DFT results

1. MgPbSSe (R3m), (11-20) surface, 8.1 Å film: PET-MAD-S 1.6 (machine-learned potential) surface formation energy 0.4 J/m2
2. CuIn4 (Ccce), (110)-oriented surface, 10.9-Å-thick slab: DFT-r2SCAN electronic density of states near the Fermi level (within about 0.2 eV) 0.363 states/eV per atom
3. CdHg3S2Te2 (Cmm2): Stillinger-Weber (force field) GH 18.53 GPa, VRH-averaged elastic modulus E 49.52 GPa, highest Γ-point phonon frequency of the simulation cell 340.3 cm^-1, ν (Hill average) 0.336, longitudinal acoustic velocity (polycrystalline average) 3.190 km/s, transverse elastic wave velocity in the polycrystal 1.585 km/s
4. B1 zirconium(IV) carbide, (001)-oriented surface, 14.0-Å-thick slab: DFT-PBE (remark: doubtful: it includes the strain energy of another functional's geometry) surface formation energy 1.6 J/m2 [experiment: ZrC (Fm-3m): mean surface energy = 0.9 J/m²]
5. gallium monotelluride, substitutional S on the Te site in a sheet, site fraction 1/18: DFT-HSE06 (remark: doubtful) electron affinity 3.4 eV
6. beta-Si3N4 (P63/m), neutral Si vacancy, 42-atom cell, N-rich: SevenNet-l3i5+D3(BJ) (machine-learned potential) formation enthalpy 8.6 eV
7. tetragonal SrTiO3 (I4/mcm), (100) surface, 5.6 Å film: DFT-r2SCAN surface formation energy 1.1 J/m2
8. WSSe (P-3m1): DFT-HSE06 computed electronic band gap 1.2 eV [experiment: WSSe (P3m1): optical gap = 1.84 eV (film, 1 layer, photoluminescence band centre)]
9. AuCuSn2 (Pnnm), (001)-oriented surface, 6.5-Å-thick slab: MACE-MPA-0 (machine-learned potential) surface formation energy 0.6 J/m2
10. TiCo (Pm-3m), (110)-oriented surface, 6.2-Å-thick slab: DFT-PBEsol (remark: doubtful) spin polarization around the Fermi energy 0.72 %
11. Pb2SnS2Se (P3m1), (11-20) surface, 8.5 Å film: DFT-PBE electron affinity 3.3 eV
12. NiAl2 (Immm), (001)-oriented surface, 8.0-Å-thick slab: DFT-PBEsol surface formation energy 1.7 J/m2
13. Cu6Br5Cl (P31m): GFN1-xTB (tight binding) longitudinal acoustic velocity (polycrystalline average) 3.781 km/s, transverse elastic wave velocity in the polycrystal 1.576 km/s, elastic Debye temperature θD 184.3 K
14. Na3MnCAsO7 (P21/m): optB86b-vdW (remark: doubtful: it includes the strain energy of another functional's geometry) ΔEf -1.8 eV per atom
15. Zr2AlAsTe2 (P-4m2), substitutional Pb on the Al site, site fraction 1/4: DFT-PBE lattice parameter a 3.921 Å, lattice constant c 8.742 Å, mean distance between the dopant and its 8 nearest neighbours 2.954 Å
16. LaGaSb2 (C2221), (110)-oriented surface, 12.8-Å-thick slab: DFT-r2SCAN workfunction 4.4 eV